{"compound": "rhombohedral LiFeSiO₄", "space_group": "R3, rhombohedral", "method": "r²SCAN+U", "largest local moment [μB]": 3.84, "μ_0M_s [T]": 0.00, "magnetic energy difference ΔE = E_other − E_FM (lowest-energy other order) [meV per magnetic atom]": -7}
{"compound": "triclinic Ba₃CaSn₂RuO₁₀", "space_group": "P-1, triclinic", "method": "DFT-r2SCAN", "remark": "the magnetic order is undecided", "largest local moment [μB]": 1.19, "μ_0M_s [T]": 0.10, "magnitude of the spin polarization at the Fermi level [%]": 87}
{"compound": "tetragonal KSr₄Ti₂Ta₆Ru₁₆Sn₈", "space_group": "I4mm, tetragonal", "method": "r²SCAN+rVV10", "remark": "the magnetic order is undecided", "largest local moment [μB]": 0.07, "μ_0M_s [T]": 0.00, "magnitude of the spin polarization at the Fermi level [%]": 9, "magnetic energy difference ΔE = E_other − E_FM (lowest-energy other order) [meV per magnetic atom]": 0.0}
{"compound": "GdAs23Te12Se24", "space_group": "Cm", "method": "r²SCAN+D3", "remark": "the magnetic order is undecided", "largest local moment [μB]": 7.01, "μ_0M_s [T]": 0.05, "magnetic energy difference ΔE = E_other − E_FM (lowest-energy other order) [meV per magnetic atom]": 0.0}
{"compound": "trigonal Na₁₅MgRh₈F₄₈ (sodium magnesium rhodium fluoride)", "space_group": "P312, trigonal", "method": "DFT-r2SCAN", "remark": "the magnetic order is undecided", "largest local moment [μB]": 0.58, "μ_0M_s [T]": 0.06, "magnitude of the spin polarization at the Fermi level [%]": 100, "magnetic energy difference ΔE = E_other − E_FM (lowest-energy other order) [meV per magnetic atom]": -1}
{"compound": "monoclinic Ca₃Mn₂Si₃O₁₂", "space_group": "C2/c, monoclinic", "method": "DFT-HSE06", "largest local moment [μB]": 3.37, "μ_0M_s [T]": 0.11, "magnetic energy difference ΔE = E_other − E_FM (lowest-energy other order) [meV per magnetic atom]": -1}
{"compound": "monoclinic Cu₁₃NiO₈ (copper nickel oxide)", "space_group": "Cm, monoclinic", "method": "DFT-r2SCAN", "remark": "the magnetic order is undecided", "largest local moment [μB]": 1.11, "μ_0M_s [T]": 0.12, "magnitude of the spin polarization at the Fermi level [%]": 66, "magnetic energy difference ΔE = E_other − E_FM (lowest-energy other order) [meV per magnetic atom]": 2}
{"compound": "tetragonal intermetallic Mn₄Co₅Ga", "space_group": "P4/mmm, tetragonal", "method": "DFT-r2SCAN", "largest local moment [μB]": 3.15, "μ_0M_s [T]": 0.00, "magnitude of the spin polarization at the Fermi level [%]": 0.00, "magnetic energy difference ΔE = E_other − E_FM (lowest-energy other order) [meV per magnetic atom]": -6}
{"compound": "perovskite CaMnO₃", "space_group": "Pnma, orthorhombic", "method": "r²SCAN+U", "largest local moment [μB]": 2.53, "μ_0M_s [T]": 0.00, "magnetic energy difference ΔE = E_other − E_FM (lowest-energy other order) [meV per magnetic atom]": -20, "observed": "ordered moment = 2.6 μB (perovskite, for Mn, neutron diffraction)"}
{"compound": "triclinic LiCa₇Fe₈Te₈O₄₈", "space_group": "P1, triclinic", "method": "r²SCAN+U", "remark": "the magnetic order is undecided", "largest local moment [μB]": 3.39, "μ_0M_s [T]": 0.40, "magnetic energy difference ΔE = E_other − E_FM (lowest-energy other order) [meV per magnetic atom]": 0.0}
{"compound": "cubic Mn₂TaSi (manganese tantalum silicide)", "space_group": "Fm-3m, cubic", "method": "r²SCAN+rVV10", "largest local moment [μB]": 0.64, "μ_0M_s [T]": 0.24, "magnitude of the spin polarization at the Fermi level [%]": 100, "magnetic energy difference ΔE = E_other − E_FM (lowest-energy other order) [meV per magnetic atom]": 41}
{"compound": "Fe2Pd", "space_group": "Fd-3m", "method": "DFT-r2SCAN", "largest local moment [μB]": 2.91, "μ_0M_s [T]": 1.77, "magnitude of the spin polarization at the Fermi level [%]": 53, "magnetic energy difference ΔE = E_other − E_FM (lowest-energy other order) [meV per magnetic atom]": 184}
{"compound": "monoclinic Nb₂WRe₅N₁₂ (niobium tungsten rhenium nitride)", "space_group": "Cm, monoclinic", "method": "DFT-r2SCAN", "largest local moment [μB]": 0.70, "μ_0M_s [T]": 0.00, "magnitude of the spin polarization at the Fermi level [%]": 0.00, "magnetic energy difference ΔE = E_other − E_FM (lowest-energy other order) [meV per magnetic atom]": -55}
{"compound": "Fe3Hg", "space_group": "P42/mcm", "method": "DFT-r2SCAN", "largest local moment [μB]": 3.00, "μ_0M_s [T]": 1.71, "magnitude of the spin polarization at the Fermi level [%]": 60, "magnetic energy difference ΔE = E_other − E_FM (lowest-energy other order) [meV per magnetic atom]": 54}
{"compound": "triclinic EuGe₁₆Te₃₁", "space_group": "P1, triclinic", "method": "HSEsol", "remark": "the magnetic order is undecided", "largest local moment [μB]": 6.92, "μ_0M_s [T]": 0.05}
{"compound": "ScCo2Ge", "space_group": "Fm-3m", "method": "DFT-r2SCAN", "largest local moment [μB]": 1.15, "μ_0M_s [T]": 0.00, "magnitude of the spin polarization at the Fermi level [%]": 0.00, "magnetic energy difference ΔE = E_other − E_FM (lowest-energy other order) [meV per magnetic atom]": -31}
{"compound": "tetragonal intermetallic Mn₃ZnGa₄", "space_group": "P4/mmm, tetragonal", "method": "DFT-r2SCAN", "largest local moment [μB]": 3.47, "μ_0M_s [T]": 0.00, "magnitude of the spin polarization at the Fermi level [%]": 0.00, "magnetic energy difference ΔE = E_other − E_FM (lowest-energy other order) [meV per magnetic atom]": -68}
{"compound": "triclinic SrY₃Si₄ (strontium yttrium silicide)", "space_group": "P-1, triclinic", "method": "r²SCAN+rVV10", "remark": "the magnetic order is undecided", "largest local moment [μB]": 0.06, "μ_0M_s [T]": 0.03, "magnitude of the spin polarization at the Fermi level [%]": 2}
{"compound": "monoclinic intermetallic Ba₄MnRh₄Cu", "space_group": "P2/m, monoclinic", "method": "r²SCAN+rVV10", "largest local moment [μB]": 3.80, "μ_0M_s [T]": 0.02, "magnitude of the spin polarization at the Fermi level [%]": 9, "magnetic energy difference ΔE = E_other − E_FM (lowest-energy other order) [meV per magnetic atom]": -85}
{"compound": "FeCoBe4", "space_group": "F-43m", "method": "DFT-r2SCAN", "largest local moment [μB]": 2.78, "μ_0M_s [T]": 0.95, "magnitude of the spin polarization at the Fermi level [%]": 39, "magnetic energy difference ΔE = E_other − E_FM (lowest-energy other order) [meV per magnetic atom]": 71}
{"compound": "trigonal Zr₁₆Co₂As₁₇ (zirconium cobalt arsenide)", "space_group": "P-3m1, trigonal", "method": "DFT-r2SCAN", "remark": "the magnetic order is undecided", "largest local moment [μB]": 0.35, "μ_0M_s [T]": 0.00, "magnitude of the spin polarization at the Fermi level [%]": 0.00, "magnetic energy difference ΔE = E_other − E_FM (lowest-energy other order) [meV per magnetic atom]": -1}
{"compound": "thortveitite-type Mn₂V₂O₇", "method": "r²SCAN+U", "largest local moment [μB]": 4.14, "μ_0M_s [T]": 0.83, "magnetic energy difference ΔE = E_other − E_FM (lowest-energy other order) [meV per magnetic atom]": 1, "observed": "Mn2V2O7 (alpha, triclinic, P-1): ordered moment = 5.19 μB (single crystal, for Mn, 4 K, single-crystal neutron diffraction refinement)"}
{"compound": "RbCrGeSe2S2", "space_group": "R3", "method": "DFT-r2SCAN", "remark": "the magnetic order is undecided", "largest local moment [μB]": 2.78, "μ_0M_s [T]": 0.17, "magnetic energy difference ΔE = E_other − E_FM (lowest-energy other order) [meV per magnetic atom]": 0.0}
{"compound": "alpha-Gd₂S₃", "method": "DFT-HSE06", "largest local moment [μB]": 6.99, "μ_0M_s [T]": 0.00, "magnetic energy difference ΔE = E_other − E_FM (lowest-energy other order) [meV per magnetic atom]": -2}